First-principles data

[HSEsol] inverse Heusler Ti2CoGa (remark: doubtful): magnetic moment = 0.51 μB per atom
[HSE] NbMoSeTe3 (P3m1), biaxial ε_∥ = +3%, (0001) plane: magnetic moment = 0.16 μB per atom
[HISS] NaMgCuF6 (P312): magnetic moment = 0.22 μB per atom
[MS-B86bl] ScRhNi2 (P4/mmm): magnetic moment = 0.25 μB per atom
[HISS] MnNiPdS6 (P312) (remark: not the ground state): magnetic moment = 0.33 μB per atom
[vdW-DF-cx] Pt7Ni2 (P-31m): magnetic moment = 0.37 μB per atom
[HSEsol] Cu2CrAlO4 (C2/m): magnetic moment = 0.00 μB per atom
[r²SCAN] Zr3MnO (Pm-3m): magnetic moment = 0.56 μB per atom
[r²SCAN] iron metagermanate (FeGeO3) (Pmma), fixed CuGeO3 cell: magnetic moment = 0.80 μB per atom
[PBE0] BaCuF4 (P4/mbm): magnetic moment = 0.17 μB per atom
[BEEF-vdW] FeIr2Mg3 (P4/mmm) (remark: not the ground state): magnetic moment = 0.47 μB per atom
[HISS] Fe3PdC (Pm-3m): magnetic moment = 2.05 μB per atom
[HSE06+D3(BJ)] CuAgS4O10 (P-1), fixed CuAgSe4O10 cell: magnetic moment = 0.00 μB per atom
[WC] Ni4Au (C2/m): magnetic moment = 0.49 μB per atom
[HSE] RuAlCl6 (R-3m), uniaxially strained by +2% along [0001], zero transverse strain (remark: not the ground state): magnetic moment = 0.00 μB per atom
[LDA] La2FeZnO6 (R-3): magnetic moment = 0.20 μB per atom
[HISS] L12-ordered Ni3Co: magnetic moment = 1.03 μB per atom; vs measured: Co0.25Ni0.75 (alloy, fcc, Fm-3m): saturation moment per atom 0.876 μB (298 K)
[SCAN] Cu2NiO2 (P-3m1): magnetic moment = 0.28 μB per atom
[r²SCAN] V2Ru2Pt3Au (Fmmm) (remark: doubtful): magnetic moment = 0.07 μB per atom
[B3LYP] RbVI3 (P63/mmc), on the lattice of CsVI3: magnetic moment = 0.60 μB per atom
[GGA-PBEsol] Cr2Fe3CoGa2C2 (Fmmm): magnetic moment = 0.57 μB per atom
[GGA-PBEsol] LaCoAs (I41md): magnetic moment = 0.05 μB per atom
[r²SCAN] FeCoNi2 (P4/mmm), biaxial ε_∥ = +2%, (001) plane: magnetic moment = 1.52 μB per atom
[r²SCAN] Y2MoWO8 (C2): magnetic moment = 0.17 μB per atom
[PBEsol+U] gadolinium vanadate (GdVO4) (P4/nbm), uniaxial strain ∥ [110]: -2%: magnetic moment = 1.17 μB per atom
[r²SCAN] MnGaO3 (P63/mmc): magnetic moment = 0.80 μB per atom
[GGA-PBEsol] Co2NiAl (P4/mmm), -2% uniaxial strain along [110]: magnetic moment = 0.69 μB per atom
[r2SCAN+rVV10] CuSnF6 (P-1), -3% uniaxial strain along [010]: magnetic moment = 0.12 μB per atom
[PBEsol+U+SOC] CuV2O6 (P-1): magnetic moment = 0.11 μB per atom
[LDA] Cr2NiPtN (P4/mmm): magnetic moment = 0.76 μB per atom
[r²SCAN] Ni3Pd (I4/mmm): magnetic moment = 0.68 μB per atom; vs measured: Ni0.75Pd0.25 (alloy, Fm-3m): saturation moment per atom 0.59 μB
[r2SCAN+SOC] L10 iron platinum, uniaxially strained by +3% along [100], zero transverse strain: magnetic moment = 1.79 μB per atom; vs measured: unstrained FePt (P4/mmm): net moment 1.7 μB/atom